r2SCAN+rVV10 predicts that 3R-TaS2 ((0001) in-plane biaxial strain of -2%) has a density of states within about 0.2 eV of the Fermi level of 0.710 states/eV per atom, a mean Fermi velocity of 2.833 10⁵ m/s, an energy relative to the unstrained cell of 14.57 meV/atom and a mean in-plane stress, positive in tension of -6.035 GPa.
DFT-r2SCAN predicts that KHF2 (space group R-3m) has a static permittivity of 5.
DFT-HSE06 predicts that Ca4HfGe3O12 (space group P-1, No. 2) has a theoretical band gap of 4.9 eV.
DFT-HSE06 predicts that Sr6SSe3Te2 (space group C2/m, No. 12) has a theoretical band gap of 2.7 eV.
PET-OMat-S (machine-learned potential) gives MnFeZn4 (space group P4/mmm, No. 123) (uniaxially strained by +1.6% along [100]) an energy relative to the unstrained cell of 0.911 meV/atom and a uniaxial stress, positive in tension of 1.285 GPa.
DFT-PBEsol predicts that half-Heusler TiRhSb (space group F-43m, No. 216) has a static permittivity of 27.
DFT-r2SCAN gives tetragonal KNbO3 a lattice constant a of 3.975 Å, a lattice constant c of 4.107 Å, a density of 4.605 g/cm³ and a mean distance to the nearest neighbour of 2.092 Å. Experiment gives KNbO3 (P4mm) a = 3.996, c = 4.063 Å (diffraction). Experiment gives KNbO3 (orthorhombic, Amm2) a density of 4.617 g/cm³.
DFT-PBEsol predicts that Sc3TiIn4 (space group I4/mmm, No. 139) has a net moment of 0.3 μB/atom.
rVV10 gives ZrSnSSe3 (space group Cm, No. 8) (remark: doubtful: it relaxed to a cell whose proportions differ from the given one's by over 8%) an energy of formation of -0.9 eV/atom.
DFT-PBEsol predicts that PdRuF6 (space group R-3, No. 148) ((0001) in-plane biaxial strain of +1%) (remark: without LO-TO splitting) has a top optical phonon of 552 cm-1.
DFT-r2SCAN predicts that BeCd3STe3 (space group P3m1, No. 156) has an energy of formation of -0.4 eV/atom.
DFT-PBEsol predicts that RbLiTeCl6 (space group P312, No. 149) has a shear modulus (Hill average) of 5.65 GPa, a Young's modulus (Hill average) of 14.84 GPa, an elastic constant C11 of 24.46 GPa, an elastic constant C12 of 10.84 GPa and an elastic constant C13 of 9.23 GPa.
DFT-PBEsol gives RbC2N2Br (space group C2/m, No. 12) ((001) in-plane biaxial strain of -2.25%) (remark: without LO-TO splitting) a top optical phonon of 2140 cm-1.
DFT-HSE06 gives CaAgO2 (space group P4/mmm, No. 123) a lowest optical phonon at the zone centre (negative if imaginary) of 73.16 cm⁻¹.
DD-r2SCANH gives Zr3Pd4Sb4 (space group I-42m, No. 121) a theoretical band gap of 1.0 eV.
MS1 predicts that CdZnTe2 (space group R3m, No. 160) (sheared by +2.25% between the [1-100] and [0001] axes) has a theoretical smallest direct gap of 0.919 eV.
HSE06+BSE predicts that CaHSCl (space group P63mc, No. 186) has a binding energy of the lowest direct exciton of 1.294 eV, an energy of the lowest bright exciton of 4.002 eV and a refractive index at 589 nm with excitons of 1.926.
DFT-r2SCAN gives CaGeF6 (space group R-3m, No. 166) a hole mass (harmonic mean over directions) of 2.567 m_e and an energy relative to the R-3 structure of 60.00 meV/atom.
AM05 predicts that NbVCN (space group P-6m2, No. 187) has a net moment of 0.0 μB/atom.
DFT-PBEsol predicts that HfTi5In2 (space group Cmmm, No. 65) has a shear modulus (Hill average) of 63.84 GPa, a Young's modulus (Hill average) of 161.7 GPa, a highest zone-centre vibration of the computed cell of 251.0 cm⁻¹, an energy of mixing from Ti3In and Hf3In in the I4/mmm structure of 25.72 meV/atom, a Poisson's ratio (Hill average) of 0.266 and a longitudinal speed of sound in a polycrystal of 5.201 km/s.
DFT-r2SCAN gives Y2CuZnAs2O2 (space group P-4m2, No. 115) ((110) in-plane biaxial strain of +0.8%) a volume of 17 Å³/atom.
DFT-HSE06 gives PbSnSTe (space group P21/m) an energy of formation of -0.4 eV/atom.
v2-sregTM predicts that powellite (CaMoO4) has a theoretical band gap of 3.5 eV. In experiments on it, the band gap is 4.5 eV (tetragonal scheelite, single crystal, optical absorption).
r2SCAN+rVV10 predicts that Ti2V2CN3 (space group Cmmm) has a density of states within about 0.2 eV of the Fermi level of 0.502 states/eV per atom.
DFT-PBEsol gives Pt2NiCuAl2 (space group R3m, No. 160) (sheared by +2.25% between the [1-100] and [11-20] axes) a density of states within about 0.2 eV of the Fermi level of 0.518 states/eV per atom, an energy relative to the unstrained cell of 0.052 meV/atom and a shear stress of 0.038 GPa.
DFT-r2SCAN predicts that La3Y3Zn3AlSn2 (space group Imm2) has a volume of 26 Å³/atom.
SevenNet-l3i5 (machine-learned potential) predicts that Ca2N2S (space group C2/c) (-0.8% uniaxial strain along [010]) has a volume of 18 Å³/atom.
PET-OMAD-S (machine-learned potential) gives Ca4GeTe5 (space group I4, No. 79) a bulk modulus of 37 GPa.
PET-OMat-S (machine-learned potential) gives AgNi2Ga (space group P4/mmm, No. 123) a volume of 13 Å³/atom.
DFT-HSE06 gives RuGe (space group R-3m) (on the lattice of PtGe) a density of states within about 0.2 eV of the Fermi level of 1.063 states/eV per atom and a mean Fermi velocity of 3.346 10⁵ m/s.
HISS gives MnCu2Al (space group Fm-3m, No. 225) (lattice parameters set to MnNi2Al values) (remark: without LO-TO splitting) a top optical phonon of 308 cm-1.
DFT-PBEsol gives Li2LaRhO4 (space group P2/m, No. 10) an energy of formation of -2.0 eV/atom.